CsPbBr3 (Pnma): theory against experiment

Volume
- calculated, PET-OMAD-S+D3(BJ) (machine-learned potential): 34.27 Å³/atom
- calculated, PW91: 39.5 Å³/atom
- calculated, MACE-MPA-0 (machine-learned potential): 40.82 Å³/atom
- calculated, DFT (LDA): 34.29 Å³/atom
- calculated, HSE06+D3: 36.17 Å³/atom
- expt.: 39.83 Å³/atom (diffraction)

Density
- calculated, HSE06+D3: 5.32 g/cm³
- calculated, DFT (LDA): 5.615 g/cm³
- expt.: 4.87 g/cm³ (orthorhombic, 300 K)
- expt.: 4.86 g/cm³ (orthorhombic)